Task: estimate the GGA-PBE result for zinc-blende GaAs (F-43m) (-2.4% biaxial strain in the (001) plane).
Answer: V/N 23.1 Å³ per atom
Measurements on unstrained GaAs (F-43m) find a volume of 22.59 Å³/atom (diffraction).

Task: estimate the r²SCAN+rVV10 result for MgSnS₂ (No. 129).
Answer: directionally averaged hole effective mass (harmonic mean) 1.166 m0

Task: estimate the LDA result for half-Heusler ZrCoBi.
Answer: V/N 18.8 Å³ per atom

Task: estimate the LDA result for NiCu₄ (No. 12) (biaxially strained by +1% in the (100) plane).
Answer: density of states within about 0.2 eV of the Fermi energy 0.432 states/eV per atom, total energy per atom referenced to zero strain 1.828 meV per atom and average in-plane stress (σ_xx + σ_yy)/2 (tensile > 0) 2.824 GPa